PET-OMat-S (machine-learned potential) gives NiCu<sub>11</sub>Hf<sub>4</sub> [No. 8] a bulk modulus K of 138 GPa.

r²SCAN predicts that hafnium(IV) nitride [No. 62] has a mean atomic volume of 12.1 Å3/atom. In the lab, Hf3N4 (I-43d) shows a volume of 10.75 Å³/atom (diffraction).

GGA-PBEsol gives the (11-20) surface plane of CuBa<sub>2</sub>LiP<sub>2</sub> [No. 187] (10.7 Å slab) a surface energy per unit area of 0.77 J/m2.

BEEF-vdW gives the (11-20) surface of Al2PSb [R3m] (6.2 Å film) a conduction band minimum below the vacuum level of 5.08 eV.